Computed values

compound & symmetry & system & method & result & observed \\
\hline
Li$_{3}$Si & #65 & - & PBE & volume 15.8 Å³ per atom & - \\
GeAs2Te4 & R-3m & - & r2SCAN+rVV10, from the elastic constants & longitudinal sound speed of a polycrystal 3.50 km/s; shear sound speed of a polycrystal 2.11 km/s; Debye temperature from the elastic constants 222 K & - \\
cubic CsPbBr3 & Pm-3m & - & a fit to the RPA's screening (on r2SCAN's bands) & inverse range of the screening 1.07 Å⁻¹ & - \\
KCuO$_{2}$ & #63 & - & HSE06 & theoretical band gap 2.98 eV & - \\
CsCu$_{2}$I$_{3}$ & #63 & - & PBE & volume 37.5 Å³ per atom & volume 34.94 Å³/atom (diffraction) \\
Sb$_{2}$SeS$_{2}$ & #8 & - & r2SCAN+rVV10 & density 4.37 g/cm³; energy above competing phases 79 meV/atom; cohesive energy 3.12 eV/atom & - \\
cubic CsGeCl$_{3}$ & #221 & start: HSE06 & derived from G0W0@HSE06 & widening of HSE06's gap by G0W0 0.64 eV & - \\
Np$_{2}$SnO$_{2}$ & #139 & - & PBE & energy of formation -1.93 eV per atom & - \\
Br1 Co1 O4 Re1 & P6_3mc & transition: Curie & r2SCAN fit to orders, mean field & mean-field Curie temperature by the fit to orders 20 K & - \\
Tl$_{2}$SbBr$_{5}$ & #4 & - & PBE & net moment 0.00 μB per atom & - \\
Li$_{4}$SiTe$_{4}$ & #121 & - & r²SCAN & theoretical least direct gap 2.26 eV & - \\
ZnFeCrO$_{4}$ spinel & #74 & - & r2SCANh & volume 10.4 Å³ per atom & - \\
NaLaS$_{2}$ & #194 & - & r2SCAN+rVV10 & density 3.64 g/cm³; energy above competing phases 35 meV/atom; cohesive energy 4.98 eV/atom & - \\
Cs$_{2}$Ag$_{2}$ZrS$_{4}$ & #21 & - & HSEsol & energy of formation -1.19 eV per atom & - \\
ThTiAsH & #129 & - & PBEsol & density 8.82 g/cm³; states at Fermi level 0.56 per eV per atom & - \\
CsNaH$_{2}$ & #129 & - & HSE06 & theoretical band gap 3.70 eV & - \\
KLuO$_{2}$ & #166 & - & r²SCAN & density 6.72 g/cm³; cohesive energy 5.73 eV/atom & - \\
Tl2ReBr6 & Fm-3m & - & r²SCAN & volume 31.2 Å³ per atom & - \\
Hg$_{2}$SI$_{2}$ & #156 & - & PBE & volume 35.3 Å³ per atom & - \\
Ba$_{2}$Pb(OH)$_{6}$ & #148 & - & r2SCAN+rVV10 & energy of formation -1.69 eV per atom & - \\
Li$_{10}$Fe$_{9}$O$_{19}$ & #2 & - & r2SCAN+U & volume 9.0 Å³ per atom & - \\
Li$_{4}$WO$_{5}$ & #2 & - & r2SCANh & theoretical band gap 4.89 eV & optical gap 4.12 eV (powder, absorption onset in UV-Vis diffuse reflectance) \\
CoBe$_{4}$Al & #216 & - & r²SCAN & volume 8.7 Å³ per atom & - \\
SrGdMoO$_{4}$ & #36 & - & r2SCAN+U & volume 14.2 Å³ per atom & - \\